## Ge₄SnV₃ in P4̄3m, on the lattice of SnSi3Ge4
PBEsol results
N(E) within ~0.2 eV of EF: 1.050 states/eV per atom
spin polarisation in the vicinity of the Fermi level: 81.20 %
largest single-site spin moment (m_max): 0.909 μB

## CoNiPdPt in Cmmm
PET-OMat-S (machine-learned potential) results
VRH shear modulus G: 69.66 GPa
VRH Young's modulus: 185.1 GPa

## NbMo2CrN4 in P-6m2
r²SCAN results
N(E) within ~0.2 eV of EF: 0.465 states/eV per atom

## AuPd₃ in Pm3̄m, on the lattice of Cu3Au
PBEsol results
Fermi-surface average of vF: 3.480 10⁵ m/s

## alpha-rhombohedral B, +1.5% uniaxial strain along [1-100]
LDA results
atomic volume: 7 A^3/atom
experimental value: unstrained B (R-3m): volume 7.32 Å³/atom (diffraction)

## GaNiPtRe in F4̄3m, on the lattice of MnPtNiGa
r²SCAN results
net magnetization: 0.4 μ_B/atom

## ordered In₀.₅Al₀.₅P in Ima2
SevenNet-l3i5 (machine-learned potential) results
energy relative to the R3m ordering: -10.51 meV per atom

## CNbSiZr in R3m
PET-OMat-S (machine-learned potential) results
atomic volume: 15 A^3/atom

## ordered Ga₀.₅Al₀.₅P in P4̄m2, +1.2% biaxial strain in the (110) plane
PBEsol results
total energy per atom referenced to zero strain: 2.273 meV per atom
mean in-plane stress (negative in compression): 1.538 GPa

## Ga₂InN₃ in I4̄m2
PBEsol results
ρ_calc: 6.486 g/cm³
average nearest-neighbor distance: 1.991 Å
a-axis lattice constant: 3.283 Å
lattice parameter c: 14.07 Å
average distance from the N site to its 4 nearest neighbors: 2.020 Å

## O₈SnTiZr₂ in I4̄2m
PBE results
hole conductivity effective mass (directional harmonic mean): 2.097 m_e

## CoIrO₆Sb₂ in P4mm
rev-vdW-DF2 results
net magnetization: 0.3 μ_B/atom

## ZrTi2Mo3N6 in P3m1
SevenNet-l3i5 (machine-learned potential) results
ΔEf: -0.9 eV per atom

## HfO₈V₃ in P4̄m2
PBEsol results
net magnetization: 0.2 μ_B/atom

## Te₅Tl₂ in I4/m
PBE results
atomic volume: 37 A^3/atom

## Cd2SSe in P-4m2, -1.5% biaxial strain in the (001) plane
HSE06@PBE results
calculated Eg^dir: 1.606 eV